Hf1 S1 Se1 (space group No. 164) by HSE06@PBE -> calculated VBM–CBM gap 1.4 eV
ordered Hf0.75Zr0.25O2 (space group No. 115), biaxially strained by -2% in the (001) plane by GGA-PBE -> electron effective mass 1.10 m_0
ordered InP0.6Sb0.4 (space group No. 8), +3.6% (001) biaxial strain, out-of-plane dimension fixed by r2SCAN+rVV10 -> strain energy Es 28.75 meV atom⁻¹, mean biaxial stress (tension positive) 4.105 GPa
C1 Gd3 Ti1 (space group No. 221) by GGA-PBE -> net magnetization 5.1 μB/atom
Al2 Ga1 (space group No. 164) by GGA-PBEsol (remark: without LO-TO splitting) -> highest Γ-point phonon frequency 277 cm-1
Ba2BiTaO6 (space group Pmm2) by HSE -> calculated minimum direct band gap 3.266 eV [experimental value: Ba2BiTaO6 (R-3): band gap 3.2 eV (film, 40 nm, optical absorption)]
lithium vanadium disulfide (space group No. 12) by GGA-PBEsol -> atomic volume 15 Å3/atom [experimental value: LiVS2 (P-3m1): volume 15.19 Å³/atom (diffraction)]
O9 Pb3 Sn1 Ti2 (space group No. 123) by PBE0 -> calculated minimum direct band gap 3.698 eV
Ca2 O6 Si1 Ti1 (space group No. 123), +0.5% uniaxial strain parallel to [110] by rigid-ion Morse (force field) -> atomic volume 11 Å3/atom [experimental value: unstrained Ca2 O6 Si1 Ti1 (Fm-3m): volume 10.17 Å³/atom (diffraction)]
AlB3N2P2 (space group R3m), at 9 GPa by GGA-PBE -> atomic volume 10 Å3/atom
hexagonal-diamond germanium, +0.8% uniaxial strain parallel to [11-20] by GGA-PBEsol -> lowest optical phonon frequency at Γ (imaginary shown as negative) 45.22 cm-1
O8 Si2 Ta1 Y1 (space group No. 119) by LDA -> D_calc 5.826 g/cc, mean distance to the closest neighbouring atom 1.712 Å, lattice parameter a 6.615 Å, cell length c 5.914 Å, avg. NN distance at the Y site (8 neighbors) 2.262 Å
Ga1 In2 N3 (space group No. 119) by PET-MAD-S 1.6 (machine-learned potential) -> B0 152 GPa
Al2 Bi1 O6 Ru1 (space group No. 146) by PET-OMat-S (machine-learned potential) -> lowest optical phonon frequency at Γ (imaginary shown as negative) 128.8 cm-1
Cs2HfI6 (space group Fm-3m), +3% biaxial strain in the (110) plane by r²SCAN -> atomic volume 48 Å3/atom [experimental value: unstrained Cs2HfI6 (Fm-3m): volume 43.46 Å³/atom (diffraction)]
La2ScLuO6 (space group Pm) by GGA-PBEsol -> formation energy from the elements -3.7 eV atom⁻¹